DFT results

* Sr8Ag7Cu(AsO4)8 (Cmm2): r2SCANh volume 15 Å³ per atom
* CuAl2BO6 (Pnma): r2SCAN+U volume 9 Å³ per atom
* BaZr2Al2O (P4/mmm): DFT-r2SCAN volume 22 Å³ per atom
* cubic Laves phase NdIr2: DFT-r2SCAN volume 19 Å³ per atom; vs lab value: volume = 18.33 Å³/atom (diffraction)
* Ni8Ir18Au (Immm): DFT-r2SCAN volume 13 Å³ per atom
* Pt2Be (P-3m1): r2SCAN+rVV10 volume 13 Å³ per atom
* SnSb2Te4 (R-3m): DFT-r2SCAN volume 34 Å³ per atom; vs lab value: volume = 31.94 Å³/atom (diffraction)
* LiSnSi3P4 (C2/m): r2SCAN+rVV10 volume 21 Å³ per atom
* SrGa2O4 (P21): DFT-HSE06 volume 15 Å³ per atom; vs lab value: SrGa2O4 (P21/c): volume = 14.42 Å³/atom (diffraction)
* BiSbSe2S (C2/m): r2SCAN+D4 volume 28 Å³ per atom
* ZnBeSe2 (Pca21): DFT-r2SCAN volume 20 Å³ per atom
* β-cristobalite-type GeO2 (I-42d): DFT-HSE06 volume 17 Å³ per atom; vs lab value: GeO2 (P42/mnm): volume = 9.20 Å³/atom (diffraction)